Formula & Symmetry & System & expt. & Theory & Remark & Result \\
\hline
cubic Y2CuAl & Fm-3m & - & - & DFT (LDA) & - & elastic constant C44 44.31 GPa; Poisson's ratio (Hill average) 0.317; longitudinal speed of sound in a polycrystal 4.725 km/s; transverse speed of sound in a polycrystal 2.448 km/s; elastic Debye temperature 295.0 K \\
Pt2LiB & P-3m1 & - & - & HSE12s & - & density of states within about 0.2 eV of the Fermi level 0.184 states/eV per atom; mean Fermi velocity 7.345 10⁵ m/s \\
tetragonal PbHg2MgS4 & I-4 & - & - & DD-RSH-CAM & - & calculated band gap 2.3 eV \\
monoclinic Pb2O3 & P21/c & uniaxial strain ∥ [100]: +3%, transverse dimensions constant & - & DD-RSH-CAM & - & calculated band gap 2.3 eV \\
tetragonal Sc2NiGa & P4/mmm & - & - & DFT-HSE06 & - & density of states within about 0.2 eV of the Fermi level 0.355 states/eV per atom; mean Fermi velocity 5.571 10⁵ m/s; shear modulus (Hill average) 46.65 GPa; Young's modulus (Hill average) 120.6 GPa; elastic constant C11 158.6 GPa; elastic constant C12 59.45 GPa \\
tetragonal AgZn2AlS4 & I-42m & in the NaZn2AlS4 lattice & - & DFT-PBEsol & - & lowest optical phonon at the zone centre (negative if imaginary) 59.25 cm⁻¹; mean electronic relative permittivity 6.198; long-wavelength refractive index (mean over directions) 2.490; birefringence (extraordinary less ordinary index) -0.073 \\
cubic In8P7As & F-43m & - & - & DFT-PBEsol & - & volume 26 Å³/atom \\
TaO2 & P42/mnm & on the lattice of VO2 & - & DFT-r2SCAN & - & density of states within about 0.2 eV of the Fermi level 0.411 states/eV per atom \\
wurtzite GaAs & - & +4.5% shear, axes [0001] and [11-20] & unstrained GaAs (zincblende, F-43m): band gap 1.4 eV & DFT-PBEsol & - & calculated band gap 0.4 eV \\
smithsonite (ZnCO3) & R-3c & at 4.5 GPa & - & DFT-r2SCAN & - & change in volume -3.150 % \\
trigonal V2CN & P3m1 & - & - & PET-MAD-S 1.6 (machine-learned potential) & - & shear modulus (Hill average) 140.9 GPa; Young's modulus (Hill average) 359.0 GPa; elastic constant C11 440.8 GPa; elastic constant C12 157.2 GPa; elastic constant C13 191.6 GPa; elastic constant C33 416.7 GPa \\
LiC2N2Br & C2/m & - & - & M08-HX & - & calculated band gap 8.5 eV \\
CdPb3S3Se & Pmmm & - & - & mBEEF & - & formation energy -0.5 eV/atom \\
MgAl2O4 & Cmcm & -0.5% uniaxial strain along [001] & unstrained MgAl2O4 (Fd-3m): electronic permittivity 2.96 (square of refractive index); unstrained MgAl2O4 (spinel, Fd-3m): refractive index 1.718 (at 589 nm) & DFT-PBEsol & - & lowest optical phonon at the zone centre (negative if imaginary) 111.1 cm⁻¹; mean electronic relative permittivity 3.328; long-wavelength refractive index (mean over directions) 1.824 \\
tetragonal MnFeAgAl3 & I4/mmm & - & - & DFT (LDA) & doubtful: it includes the strain energy of another functional's geometry & formation energy -0.3 eV/atom \\
trigonal BaZnPH & P3m1 & - & - & DFT (LDA) & - & calculated band gap 1.1 eV \\
orthorhombic In2Ga3P2As3 & Imm2 & - & - & DFT-r2SCAN & - & volume 24 Å³/atom \\
rhombohedral SnGe4 & R3m & - & - & BLYP & - & volume 28 Å³/atom \\
tetragonal LuInOSe2 & P4/nmm & - & - & DFT-HSE06 & - & calculated smallest direct gap 1.478 eV \\
orthorhombic FeAu3 & Pmmn & in the TaAu3 lattice & unstrained FeAu3 (alloy, Fm-3m): saturation moment per atom 0.725 μB & DFT-r2SCAN & - & net magnetic moment 0.9 μB/atom \\
vacancy-ordered double perovskite Rb2WCl6 & Fm-3m & - & - & WC & - & density of states within about 0.2 eV of the Fermi level 1.236 states/eV per atom \\
monoclinic TlSrFCl2 & P21/m & - & - & rVV10 & - & volume 28 Å³/atom \\
AgSn5 & Cmmm & - & - & DFT-PBEsol & - & elastic Debye temperature 108.0 K \\
monoclinic Li2Al2S3Se & C2 & - & - & rVV10 & - & volume 21 Å³/atom \\